Calculations on IrRu<sub>3</sub>GeSi<sub>3</sub> [No. 146] with r2SCAN yield a softest optical mode frequency at q = 0 (negative if unstable) of 116.2 cm^-1.
Calculations on Co2Pt8ZnCd [I4/mmm] (at 15 GPa) with r2SCAN yield a lattice constant a of 3.839 Å, a cell parameter along the c axis of 22.63 Å, a theoretical density of 18.49 g/cc, a mean nearest-neighbour distance of 2.645 Å, a shortest Zn nearest-neighbour distance of 2.714 Å and a maximum distance from Zn to its first-shell neighbors of 2.715 Å.
Calculations on VBa<sub>2</sub>O<sub>4</sub> [No. 139] with rMS-RPBEl yield a max. atomic spin moment m<sub>s</sub> of 0.984 Bohr magnetons.
With HSE06, we obtain for BaSrMgTe3 [Cmcm] (on the lattice of BaCaMgTe3) a computed minimum direct band gap of 2.291 eV.
Calculations on Al<sub>6</sub>AgCuNi<sub>4</sub> [No. 12] with PET-OMat-S (machine-learned potential) yield a cell volume per atom of 13 Å³/atom.
Calculations on AlInLi<sub>2</sub>Se<sub>4</sub> [No. 121] with r2SCAN+D3(BJ)-ATM yield a ΔE<sub>f</sub> of -1.1 eV per atom.
With HSE06, we obtain for SnW [No. 191] a DOS near E<sub>F</sub> (about ±0.2 eV) of 0.394 states/eV per atom.
With HSEsol+SOC, we obtain for Co<sub>2</sub>VNbTi<sub>8</sub> [No. 139] (+2% biaxial strain in the (001) plane) a computed bandgap energy of 0.0 eV.
Calculations on GaCu<sub>2</sub>TiLa [No. 119] with MS-PBEl yield a ΔE<sub>f</sub> of -0.3 eV per atom.
With r2SCAN+D3(BJ), we obtain for N<sub>2</sub>H<sub>8</sub>AtCl [No. 216] (at 1.5 GPa) a computed bandgap energy of 4.4 eV.
With r2SCAN+rVV10, we obtain for Zn<sub>5</sub>CuNi<sub>2</sub> [No. 139] a cell volume per atom of 12 Å³/atom.
With PET-MAD-S 1.6 (machine-learned potential), we obtain for SnGe9Si2 [P3m1] a softest optical mode frequency at q = 0 (negative if unstable) of 35.09 cm^-1.
Calculations on Li<sub>7</sub>O<sub>2</sub>Cl<sub>3</sub> [No. 139] with PBEsol yield a computed minimum direct band gap of 5.170 eV.
With PBEsol, we obtain for ordered NaBr<sub>0.2</sub>I<sub>0.8</sub> [No. 139] a hole effective mass (harmonic mean over directions) of 0.910 mₑ, a G<sub>VRH</sub> of 9.56 GPa, a Young's modulus E in the Hill approximation of 24.28 GPa, an elastic constant C<sub>11</sub> of 29.60 GPa and an elastic constant C<sub>12</sub> of 15.10 GPa.
With PBEsol, we obtain for NbVN2 [Pmc21] a DOS near E<sub>F</sub> (about ±0.2 eV) of 0.167 states/eV per atom, a G<sub>VRH</sub> of 237.5 GPa, a Young's modulus E in the Hill approximation of 577.6 GPa, a Poisson's ratio (Hill) of 0.216, a longitudinal wave speed c<sub>L</sub> in a polycrystal of 9.362 km s⁻¹ and a transverse elastic wave velocity in the polycrystal of 5.635 km s⁻¹.
Calculations on Ni<sub>2</sub>AlMo<sub>3</sub> [No. 156] with PBEsol+DMFT yield a largest paramagnetic-state d-shell local moment at long times of 0.123 Bohr magnetons, a largest instantaneous d-shell magnetic moment of 1.776 Bohr magnetons and a mass enhancement factor of 1.296.
Calculations on Al<sub>5</sub>CoLa [No. 123] (at 3 GPa) with r2SCAN yield a DOS near E<sub>F</sub> (about ±0.2 eV) of 0.250 states/eV per atom.
With vdW-DF-cx, we obtain for stannite SnCdCu<sub>2</sub>Se<sub>4</sub> (remark: without LO-TO splitting) a highest optical phonon frequency at Γ of 223 cm^-1.
Calculations on 2H-AlCuO<sub>2</sub> [No. 194] with r2SCAN yield a softest optical mode frequency at q = 0 (negative if unstable) of 77.20 cm^-1, a one-third of the trace of the high-frequency dielectric tensor of 5.251, a directionally averaged long-wavelength refractive index of 2.292 and a refractive index difference n<sub>e</sub> − n<sub>o</sub> of -0.359. Measurements on AlCuO2 (R-3m) find an electronic permittivity of 5.1 (single crystal, in the basal plane, fit to refractive-index dispersion from interference fringes).
With r2SCAN, we obtain for ordered Ge<sub>0.4</sub>Sn<sub>0.6</sub> [No. 160] (remark: without LO-TO splitting) a highest optical phonon frequency at Γ of 228 cm^-1.
With PET-MAD-S 1.6 (machine-learned potential), we obtain for SrMgSF2 [P4mm] an elastic constant C<sub>44</sub> of 28.21 GPa, a Poisson's ratio (Hill) of 0.292, a longitudinal wave speed c<sub>L</sub> in a polycrystal of 5.412 km s⁻¹, a transverse elastic wave velocity in the polycrystal of 2.933 km s⁻¹ and an elastic Debye temperature θ<sub>D</sub> of 377.1 K.
With SevenNet-0 (machine-learned potential), we obtain for Ta<sub>2</sub>BaNaO<sub>6</sub> [No. 123] a ΔE<sub>f</sub> of -2.8 eV per atom.
Calculations on InCu<sub>2</sub>Sc [No. 225] (on the lattice of GdCu2In) with LDA+U yield a DOS near E<sub>F</sub> (about ±0.2 eV) of 0.406 states/eV per atom and a mean Fermi speed of 5.827 10⁵ m/s.
Calculations on CsCl-type FeSi (+3% biaxial strain in the (001) plane) with HSE06 yield a cell volume per atom of 10 Å³/atom.